r²SCAN+rVV10 gives IrMoO5 (P-1) a theoretical band-gap energy of 0.00 eV.

HSE06 with spin-orbit coupling predicts that Sr3PbTe4 (Pm-3m) has a theoretical band-gap energy of 0.65 eV.

r²SCAN+rVV10 predicts that AlBSF4 (P-1) has a theoretical band-gap energy of 2.88 eV.

DFT (r2SCAN) predicts that MgZnBeO3 (P6322) has a theoretical band-gap energy of 3.39 eV.

hybrid DFT (HSE06) predicts that Y2CrZrO6 (P2_1/c) has a theoretical band-gap energy of 2.14 eV.

HSE06+D3 gives MgGeO2(OH)2 (Fdd2) a theoretical band-gap energy of 5.27 eV.

hybrid DFT (HSE06) gives cubic ZrOS a theoretical band-gap energy of 3.54 eV.

DFT (r2SCAN) predicts that Zn3O2 (C222_1) has a theoretical band-gap energy of 0.00 eV.

hybrid DFT (HSE06) gives SrZr3N3S2F (Amm2) a theoretical band-gap energy of 2.16 eV.

r²SCAN+rVV10 gives IrWSe5 (P2_1) a theoretical band-gap energy of 0.00 eV.

DFT (r2SCAN) predicts that Cr3Mn3In2 (Amm2) has a theoretical band-gap energy of 0.00 eV.

DFT (r2SCAN) gives CoTi7N8 (Fm-3m) a theoretical band-gap energy of 0.00 eV.

hybrid DFT (HSE06) gives Cs7Li5As28 (Fd-3m) a theoretical band-gap energy of 1.85 eV.

DFT (r2SCAN) predicts that MnGeO4 (Pmmm) has a theoretical band-gap energy of 1.17 eV.

DFT (r2SCAN) gives CaAlO2 (P-1) a theoretical band-gap energy of 0.00 eV.

DFT (r2SCAN) predicts that In2Ga3N5 (Pna2_1) has a theoretical band-gap energy of 1.22 eV. In the lab, In2Ga3N5 (alloy, P63mc) shows a band gap of 2.05 eV (film, optical transmission).

hybrid DFT (HSE06) predicts that As7Te7Cl6F (R3) has a theoretical band-gap energy of 1.80 eV.

r²SCAN+rVV10 gives Zn2OTe (I-42d) a theoretical band-gap energy of 0.57 eV.

r²SCAN+U gives CuNiCoFeO4 (P2/c) a theoretical band-gap energy of 1.31 eV.

hybrid DFT (HSE06) predicts that zinc blende GeSi has a theoretical band-gap energy of 1.10 eV. When Si0.5Ge0.5 (alloy, amorphous) is measured, the optical gap is 1.45 eV (film, hydrogenated a-Si,Ge:H, about 50 at.% Ge, glow discharge, Tauc plot).

DFT (r2SCAN) predicts that BaZn4O5 (Pca2_1) has a theoretical band-gap energy of 1.38 eV.

DFT (r2SCAN) predicts that TbY7H16 (Fm-3m) (remark: 4f levels left out) has a theoretical band-gap energy of 0.00 eV.

rev-vdW-DF2 predicts that SiTe2 (Ibam) has a theoretical band-gap energy of 0.00 eV.

DFT (r2SCAN) predicts that Nb6WBi (P4/nmm) has a theoretical band-gap energy of 0.00 eV.

r²SCAN+U+rVV10 gives KV3Si6O17 (C2/m) a theoretical band-gap energy of 1.25 eV.

r²SCAN+rVV10 predicts that NbTeF2 (P4/mmm) has a theoretical band-gap energy of 0.00 eV.

DFT (r2SCAN) predicts that perovskite LaTiO3 (Pnma) has a theoretical band-gap energy of 0.00 eV. Experiment gives it a band gap of 0.2 eV (300 K, optical conductivity).

r²SCAN+rVV10 predicts that Sn2GeO4 (P-1) has a theoretical band-gap energy of 2.65 eV.

DFT (r2SCAN) predicts that Zr2CuSi (P4/mbm) has a theoretical band-gap energy of 0.00 eV.

hybrid DFT (HSE06) gives La12Cu5AlSi3S28 (P1) a theoretical band-gap energy of 2.78 eV.

DFT (r2SCAN) predicts that K2Ba2SCl4 (Pmm2) has a theoretical band-gap energy of 2.44 eV.

DFT (r2SCAN) predicts that TiSi2N4 (P6_3/mmc) has a theoretical band-gap energy of 1.75 eV.